DFT results

When zirconium trisulfide (ZrS3) (Cmcm) (external pressure of 4.5 GPa) is calculated with GFN1-xTB (tight binding) (remark: doubtful: it relaxed to a cell whose proportions differ from the given one's by over 8%), the volume is 17.8 Å³/atom.

We ran PBEsol on Ni7Ge (P-6m2) (biaxially strained by +3.6% in the (0001) plane) and found that its volume is 11.1 Å³/atom.

When CaNiN (P42/mmc) is calculated with r2SCAN, the volume is 14.6 Å³/atom. As measured, it has a volume of 14.98 Å³/atom (diffraction).

When MnPtCo3Ni3 (Amm2) (biaxially strained by +1.5% in the (010) plane) is calculated with SevenNet-l3i5 (machine-learned potential), the volume is 11.8 Å³/atom.

When α-germanium monoselenide (biaxially strained by +3% in the (001) plane) is calculated with r²SCAN+rVV10, the volume is 24.3 Å³/atom. When unstrained GeSe (Pnma) is measured, the volume is 22.57 Å³/atom (diffraction).

We ran MACE-MPA-0 (machine-learned potential) on Mg8SeTe7 (R3m) and found that its volume is 33.3 Å³/atom.

When Sn3Br4I2 (P-3m1) (+2% biaxial strain in the (0001) plane) is calculated with rev-vdW-DF2, the volume is 37.0 Å³/atom.

We ran r2SCAN on HgZn2SeTe2 (P3m1) and found that its volume is 28.8 Å³/atom.